Calculated properties

1. Se3Sn4Te [R-3m], (0001) plane strained biaxially by +0.75%: DFT (PBEsol) (remark: without LO-TO splitting) top zone-centre optical mode 155 cm⁻¹
2. HfTe2 [P6_3mc], (0001) plane strained biaxially by +2%, remaining dimensions unchanged: rVV10 (remark: without LO-TO splitting) top zone-centre optical mode 168 cm⁻¹
3. PtNi5 [P-6m2], +0.75% biaxial strain in the (0001) plane: r2SCAN meta-GGA (remark: doubtful: the run may have ended in a false, metastable or unconverged electronic or spin state; without LO-TO splitting) top zone-centre optical mode 265 cm⁻¹
4. FeTaF6 [Fm-3m], +2% uniaxial strain along [001]: r2SCAN meta-GGA (remark: doubtful: the run may have ended in a false, metastable or unconverged electronic or spin state; without LO-TO splitting) top zone-centre optical mode 575 cm⁻¹
5. I6K2Te [Fm-3m]: HSE06 hybrid DFT (remark: without LO-TO splitting) top zone-centre optical mode 162 cm⁻¹
6. α-GeTe [R3m]: AM05 (remark: without LO-TO splitting) top zone-centre optical mode 123 cm⁻¹; vs expt.: highest zone-centre phonon = 122 cm⁻¹ (rhombohedral, A1 mode, Raman)
7. CGa2Re2Y [P4/mmm], in the YMn2Ga2C lattice: HISS (remark: without LO-TO splitting) top zone-centre optical mode 596 cm⁻¹
8. Hf2SnS6 [P-3m1], at 1.5 GPa: optB88-vdW (remark: without LO-TO splitting) top zone-centre optical mode 355 cm⁻¹
9. HgSSe4Zn4 [R3m], (10-10) plane strained biaxially by +1%, remaining dimensions unchanged: Stillinger-Weber (force field) (remark: without LO-TO splitting) top zone-centre optical mode 424 cm⁻¹
10. BiInSSn [R3m]: PET-OMat-S (machine-learned potential) (remark: without LO-TO splitting) top zone-centre optical mode 224 cm⁻¹
11. Cl2PtS2 [C2/m], +2.4% uniaxial deformation along [010]: r²SCAN+D3(BJ) (remark: without LO-TO splitting) top zone-centre optical mode 461 cm⁻¹
12. AgF12Ta2 [P-1]: r²SCAN+D3(BJ) (remark: without LO-TO splitting) top zone-centre optical mode 730 cm⁻¹
13. Ga2GeO6Zn [P-3m1]: BEEF-vdW (remark: without LO-TO splitting) top zone-centre optical mode 755 cm⁻¹
14. AlSc3Si2 [Immm], shear strain of +3.38% between the [100] and [010] directions: DFT-LDA (remark: without LO-TO splitting) top zone-centre optical mode 394 cm⁻¹
15. HgTe [F-43m]: PET-MAD-S 1.6+D3(BJ) (machine-learned potential) (remark: without LO-TO splitting) top zone-centre optical mode 104 cm⁻¹; vs expt.: HgTe (zinc blende, F-43m): highest zone-centre phonon = 116 cm⁻¹ (film, 1.5 K, resonant Raman scattering)
16. BaO6V2 [Pbam], in the BaNb2O6 lattice: DFT (PBEsol) (remark: without LO-TO splitting) top zone-centre optical mode 884 cm⁻¹
17. HgSe2Zn [I-42d], at p = 4.5 GPa: HSE06 hybrid DFT (remark: without LO-TO splitting) top zone-centre optical mode 243 cm⁻¹
18. theta-Al2O3: r2SCAN meta-GGA (remark: without LO-TO splitting) top zone-centre optical mode 843 cm⁻¹; vs expt.: Al2O3 (corundum, R-3c): highest zone-centre phonon = 751 cm⁻¹ (ceramic, Raman backscattering)
19. C4HfSiTi2 [P3m1]: r2SCAN meta-GGA (remark: without LO-TO splitting) top zone-centre optical mode 827 cm⁻¹
20. Ca2F7K3 [I4/mmm]: r2SCAN meta-GGA (remark: without LO-TO splitting) top zone-centre optical mode 453 cm⁻¹
21. C5Nb2Si3 [P3m1]: MACE-MPA-0 (machine-learned potential) (remark: without LO-TO splitting) top zone-centre optical mode 708 cm⁻¹
22. half-Heusler PdSnTi: r2SCAN meta-GGA (remark: without LO-TO splitting) top zone-centre optical mode 219 cm⁻¹
23. AgFeS2 [I-4]: MACE-MPA-0 (machine-learned potential) (remark: without LO-TO splitting) top zone-centre optical mode 371 cm⁻¹
24. O4WY [Cmmm]: DFT (PBEsol) (remark: without LO-TO splitting) top zone-centre optical mode 795 cm⁻¹